1. HgUP (P63/mmc, #194): PBE V/N 21 Å^3/atom
2. 1T-VCl2 (P-3m1, #164): r²SCAN+rVV10 computed VBM–CBM gap 2.5 eV
3. CuK4O4 (P-421c, #114): r2SCAN (remark: the magnetic order is undecided) maximum on-site magnetic moment 1.04 μB, Js 0.22 T, ferromagnetic stabilization energy relative to the lowest competing magnetic order 0.0 meV per magnetic atom
4. Zn2GdCaGe2 (P-3m1, #164): r2SCAN maximum on-site magnetic moment 7.15 μB, Js 0.68 T, Fermi-level spin polarization magnitude 6 %, ferromagnetic stabilization energy relative to the lowest competing magnetic order 4.3 meV per magnetic atom
5. Ni4CeB (P6/mmm, #191): PBEsol common logarithm of the Kondo scale TK in K 3.9, probability of the Ce 4f⁰ configuration (Kondo model) 45 %, energy-averaged 4f-shell hybridization (−3 eV ≤ E − EF ≤ 0) 243 meV
6. Al4Be3O9 (Cm, #8): PBE computed VBM–CBM gap 6.0 eV
7. Ga3Ho (R-3m, #166): r2SCAN V/N 19 Å^3/atom [measured: Ga3Ho (Pm-3m): volume 18.99 Å³/atom (diffraction)]
8. Sc2ZrSe4S (C2/m): HSE06 computed minimum vertical gap between the valence and conduction bands 1.43 eV
9. K3Si2F11 (I4/mmm, #139): PBE formation energy per atom -3.1 eV atom⁻¹
10. Sn5ZnNa2 (C2, #5): r2SCAN V/N 28 Å^3/atom
11. VCr4TlS8 (Cm, #8): r2SCAN ρ_calc 4.57 g cm⁻³, signed distance to the hull of all other phases (positive above) 5 meV atom⁻¹, cohesion energy 4.21 eV atom⁻¹
12. LaMgGa (P-62m): r2SCAN bulk modulus 53 GPa
13. ilmenite-type ZnSiO3 (R-3): HSE06 computed minimum vertical gap between the valence and conduction bands 6.17 eV
14. LuCaNaF6 (P3, #143): r²SCAN0 V/N 12 Å^3/atom
15. AlFeTl2O4 (I-4, #82): r²SCAN+U formation energy per atom -1.8 eV atom⁻¹
16. LiPO3 (Pbcn, #60): r2SCAN V/N 10 Å^3/atom [measured: LiPO3 (P21/c): volume 11.91 Å³/atom (diffraction)]